Calculated properties

| Compound | Space group | Theory | Result | lab value |
|---|---|---|---|---|
| ZnIn | P6_3/mmc | r2SCAN+rVV10 | current spin polarisation (positive for majority spin) 0.00 %; √⟨v_F²⟩ 13.73 10⁵ m/s; minimum directional plasma frequency 7.88 eV; ρλ figure of merit 10.0 10⁻¹⁶ Ω m²; ρλ along the best axis 9.5 10⁻¹⁶ Ω m²; (ρλ)_max (worst axis) 11.2 10⁻¹⁶ Ω m² | - |
| WPtGa4 | F222 | r²SCAN | K0 161 GPa | - |
| BaIn2O4 | Pna21 | r2SCANh | clamped-ion dielectric permittivity ε(∞) 3.54; wavenumber of the lowest optical phonon at the Γ point 43 cm-1; highest Γ-point phonon frequency including LO–TO splitting 666 cm-1 | - |
| Cs2Ni3HfTe6 | R-3m | r²SCAN | volumetric mass density 5.90 g cm⁻³; decomposition energy ΔEd (compound minus competing phases) 160 meV/atom; E_coh 3.50 eV per atom | - |
| Mg3Zr12N16 | Im-3m | r²SCAN | shear modulus μ 170 GPa; E-modulus 414 GPa | - |
| Be2SiO4 | Pmn2_1 | r²SCAN | K0 139 GPa | Be2SiO4 (R-3): bulk modulus 201 GPa (high-pressure X-ray diffraction) |
| Mn2CrTi2O8 | P1 | r2SCAN+U with the gap of HSE06, with independent particles | 193 nm k value of the film 1.21; refractive index n of the film at 193 nm 2.31 | - |
| Sn5Sb6 | Cmmm | r²SCAN | K0 55 GPa | - |